Formula; Space group; System; measured; Method; Remark; Computed minimum direct energy gap [eV]
Al2AsBi(11-20) slab; P3m1; film 8.5 angstroms in thickness; -; DFT (PBE); -; 1.116
monoclinic hafnium oxide; -; -; smallest direct gap = 5.61 eV (monoclinic, powder, 300 K, diffuse reflectance); HSE06@PBE; -; 5.907
Zn2SSe; Pmc21; (010) surface, 20.2 Å film; -; PBE0@PBE; doubtful: differences from other cells or methods may come from unequal k-meshes, smearings or other settings; 3.505
BeCdSn2P4; I-4; (100) surface, 14.2 Å film; -; HSE06@PBE; -; 0.720
calcium fluoride (CaF2); Fm-3m; (111) slab, film 18.8 angstroms in thickness; bulk CaF2 (Fm-3m): smallest direct gap = 12.1 eV (far-UV reflectance); HSE06@PBE; -; 9.019
InAl2P2As; P3m1; -; -; HSE06@PBE; -; 1.883
SnNiAs2(11-20) slab; R3m; film 6.0 angstroms in thickness; -; DFT (PBE); doubtful: the gap is so narrow that the bands may be crossed or inverted; 0.220
yttrium tantalate (YTaO4); P21; (100) slab, film 5.1 angstroms in thickness; bulk YTaO4 (C2/c): band gap = 5.0 eV (transmittance); HSE06@PBE; -; 4.821
BiAgPCl; R3m; ultrathin sheet, 1 monolayer; -; rev-vdW-DF2; -; 0.871
2H-silicon carbide(10-10) slab; -; slab thickness 10.7 Å, H-passivated; bulk SiC (3C, F-43m): smallest direct gap = 5.8 eV (X5v-X1c critical point transition, assigned with band calculation, reflectivity); PBE+rVV10L; -; 2.968
GeSiO4; Pmn21; (100) surface, 8.3 Å film; -; PBE0@PBE; -; 3.740
GeSi2N4(010) slab; P21/m; film 6.0 angstroms in thickness; -; PBE0@PBE; -; 3.559